At the PET-OMAD-S (machine-learned potential) level, Ti3P2Te3 in P-62m (remark: without LO-TO splitting) shows a highest optical phonon frequency at Γ of 294 cm^-1. According to PBEsol, Ti2N2O in Cmc21 (-1.5% biaxial strain in the (010) plane) has an a-axis length of 9.874 Å, a b-axis lattice constant of 6.103 Å, a c-axis lattice parameter of 5.345 Å, a crystallographic density D_x of 2.882 g cm⁻³, an average nearest-neighbor distance of 1.839 Å and a shortest O–neighbor distance in the first coordination shell of 1.804 Å. According to SevenNet-l3i5 (machine-learned potential), Co2PtSi6 in Immm has a lowest ω_opt(Γ) (< 0 if imaginary) of 87.51 cm^-1. According to PET-MAD-S 1.6 (machine-learned potential), InTaO4 in Cmmm (-2% isotropic strain within the (100) plane) has a volume per atom of 11.9 Å³ per atom. Measurements on unstrained InTaO4 (P2/c) find a volume of 11.98 Å³/atom (diffraction).